formula & space group & system & functional & remark & result & experiment \\
\hline
YZrSbO$_6$ & P$\bar{3}$1c, #163 & - & vdW-DF-cx & doubtful: it includes the strain energy of another functional's geometry & total-energy difference E − E(ordered P312) -2.339 meV atom⁻¹ & - \\
MgNa$_2$SiSe$_4$ & I$\bar{4}$2m, #121 & cell parameters taken from MgAg$_2$SiSe$_4$ & DFT-PBEsol & - & elastic constant C$_{11}$ 59.56 GPa; elastic constant C$_{12}$ 51.23 GPa; elastic constant C$_{13}$ 52.11 GPa; elastic constant C$_{33}$ 59.68 GPa & - \\
hexagonal zinc telluride & P6$_3$mc, #186 & +3% (11$\bar{2}$0) biaxial strain & DFT-HSE06 & - & unit-cell parameter a 4.412 Å; lattice parameter c 7.342 Å; density ρ 5.311 g/cm³; average nearest-neighbor distance ⟨d$_{NN}$⟩ 2.679 Å; minimum distance from Te to its nearest neighbors 2.679 Å; maximum distance from Te to its first-shell neighbors 2.724 Å & unstrained ZnTe (P63mc): a = 4.27, c = 6.99 Å (diffraction); unstrained ZnTe (zincblende, F-43m): density 5.639 g/cm³ \\
P$_2$S$_7$ & P$\bar{1}$, #2 & - & SG4 & - & calculated direct band gap 1.884 eV & - \\
Ni$_3$Pd$_2$CuSn$_2$ & Pm, #6 & - & DFT-r2SCAN & - & average DOS within approximately ±0.2 eV of the Fermi level 0.503 states/eV per atom & - \\
SrBi$_2$O$_6$ & P$\bar{3}$1m, #162 & uniaxial strain ε = +3% along [11$\bar{2}$0] & GW (G0W0@r2SCAN) & - & calculated direct band gap 2.910 eV; optical transition energy (median) 8.777 eV & - \\
Mg$_4$LaAl$_3$ & P4/mmm, #123 & -2% (100) biaxial strain & DFT (LDA) & - & average DOS within approximately ±0.2 eV of the Fermi level 0.346 states/eV per atom & - \\
NbVO5 & P4/nmm & - & DFT-HSE06 & - & calculated band gap 3.05 eV & - \\
ZrIr3Ge4 & Pm & - & MACE-MPA-0 (machine-learned potential) & - & lowest Γ-point phonon frequency excluding acoustic modes (imaginary reported as negative) 64.48 cm^-1 & - \\
MnIrCoGe & F$\bar{4}$3m, #216 & - & TPSS & - & net magnetization 1.25 μB/atom & - \\
Sr$_2$SiPtO$_6$ & I4/m, #87 & - & DFT-HSE06 & - & volume per atom 11.0 Å³/atom & - \\
RuCo2NiAl4 & P4/mmm & +1.2% biaxial strain in the (100) plane & HSE03 & - & net magnetization 0.21 μB/atom & - \\
PdZrF$_6$ & R$\bar{3}$, #148 & pressure: 6 GPa & DFT-PBEsol & - & average DOS within approximately ±0.2 eV of the Fermi level 1.053 states/eV per atom & - \\
strontium nickelate (SrNiO$_3$) & P6$_3$mc, #186 & -0.75% (11$\bar{2}$0) biaxial strain & DFT-PBEsol & - & volume per atom 11.7 Å³/atom & - \\
defect chalcopyrite manganese gallium selenide & - & uniaxial strain ε = -0.5% along [001] & MACE-MPA-0 (machine-learned potential) & - & strain energy 0.064 meV atom⁻¹; longitudinal stress in uniaxial tension (+) or compression (−) -0.155 GPa & - \\
CaPb2Hf3O9 & Cmmm & - & mBEEF & - & calculated band gap 3.50 eV & - \\
B19 TiPd & Pmma, #51 & under uniaxial strain of -3.6% in the [100] direction, other dimensions fixed & DFT-HSE06 & - & average DOS within approximately ±0.2 eV of the Fermi level 0.695 states/eV per atom; average Fermi velocity 3.980 10⁵ m/s; strain energy 18.00 meV atom⁻¹; longitudinal stress in uniaxial tension (+) or compression (−) -10.93 GPa & - \\
Al6Se5S & P3m1 & at 1.5 GPa & r2SCAN+D4 & - & conduction-band effective mass 0.44 mₑ & - \\
GaAl$_5$P$_5$N & P3m1, #156 & - & MS1 & - & E$_{form}$ -0.62 eV/atom & - \\
MgCd$_3$S$_2$Se$_2$ & R$\bar{3}$m, #166 & - & DFT (LDA) & doubtful: it includes the strain energy of another functional's geometry & E$_{form}$ -0.73 eV/atom & - \\
Al$_7$P$_6$Sb & Cm, #8 & uniaxial strain ε = +1.5% along [010] & GFN1-xTB (tight binding) & - & volume per atom 22.0 Å³/atom & - \\
PbPdPt$_2$O$_6$ & Cmmm, #65 & - & DFT-r2SCAN & - & B$_0$ 195 GPa & - \\
RuCu$_4$Au$_4$ & I4/mmm, #139 & - & r2SCAN+rVV10 & - & net magnetization 0.17 μB/atom & - \\
Sr$_3$MoO$_6$ & P2$_1$/c, #14 & - & DFT-r2SCAN & - & volume per atom 14.8 Å³/atom & - \\